Simulation summary

[DFT (PBEsol)] Zr4VC3N2 (R-3m): volume = 11.6 Å³/atom
[HSE06 hybrid DFT] Ni2PtFe6 (No. 164): formation energy = -0.12 eV/atom
[HSE06 hybrid DFT] SnPd2La2 (No. 127), using the U2Pd2Sn cell parameters: density of states within about 0.2 eV of the Fermi level = 0.459 states/eV per atom
[r2SCAN meta-GGA] CuAuPt4Co2 (No. 99), (110) in-plane biaxial strain of -1.5%: calculated band gap = 0.00 eV
[r2SCAN+rVV10] Pt2HfSe5Te (No. 156), using the VPt2Se5Te cell parameters: density of states within about 0.2 eV of the Fermi level = 0.130 states/eV per atom
[PET-OMat-S (machine-learned potential)] PbMgSSe (No. 160), +2.4% [0001] uniaxial strain: energy relative to the unstrained cell = 3.181 meV/atom, uniaxial stress, positive in tension = 1.825 GPa
[SCAN] ZnIr2Sc2 (No. 71): density of states within about 0.2 eV of the Fermi level = 0.508 states/eV per atom
[PET-OMAD-S (machine-learned potential)] Ga5Al3Ca2 (No. 3): formation energy = -0.31 eV/atom
[rev-vdW-DF2] Sn2SBr2 (No. 166): bulk modulus = 24 GPa
[rev-vdW-DF2] Ni4CrZrTe6 (No. 6), using the ZrTiNi4Te6 cell parameters: calculated band gap = 0.00 eV
[DFT-LDA] IrFe3Si4 (No. 146): density of states within about 0.2 eV of the Fermi level = 0.752 states/eV per atom, spin polarisation near the Fermi level = 25.73 %, largest spin moment on one atom = 0.359 μB
[AM05] Cr3Si-type AlNb3: formation energy = -0.18 eV/atom; vs measured: formation enthalpy = -77 kJ/mol (powder, 298 K, Knudsen effusion vapour pressure)
[r2SCAN+rVV10] h-BN (No. 194) (remark: doubtful): hole mass (harmonic mean over directions) = 1.006 m_e
[MACE-MPA-0 (machine-learned potential)] TaHf2C2 (R-3m): formation energy = -0.75 eV/atom
[DD-PBE0] Cr2SrKRbO8 (No. 160), (0001) in-plane biaxial strain of +3%: calculated smallest direct gap = 6.311 eV
[r2SCAN+D3(BJ)] CF2OS (No. 14): calculated smallest direct gap = 3.664 eV
[PBEsol0] β-InSe, (0001) in-plane biaxial strain of -2%: calculated band gap = 2.08 eV; vs measured: InSe (P63/mmc): band gap = 1.34 eV (as the energy of the lowest free exciton, at 17 K, by optical absorption, on a single crystal)
[PBEsol+SOC] Al5Cu2Ni2Rh (No. 99): calculated band gap = 0.00 eV
[r2SCAN meta-GGA] In3SrBa2Ge3H3 (No. 146): median energy of the optical transitions = 2.690 eV
[DFT-LDA] Zr2Si (No. 140): density of states within about 0.2 eV of the Fermi level = 0.517 states/eV per atom
[PET-OMat-S (machine-learned potential)] Pt3Cr (No. 59) (remark: not the ground state): bulk modulus = 137 GPa
[r2SCAN meta-GGA] Al5NiPt2Co2 (No. 38), -1.2% [010] uniaxial strain (remark: doubtful): largest spin moment on one atom = 1.013 μB
[HSE06 hybrid DFT] ZnIn2SnP4 (Fmm2): volume = 24.2 Å³/atom
[BEEF-vdW] Rh2V5Ta (No. 115), (001) in-plane biaxial strain of +1%: energy relative to the unstrained cell = 3.713 meV/atom, mean in-plane stress, positive in tension = 4.355 GPa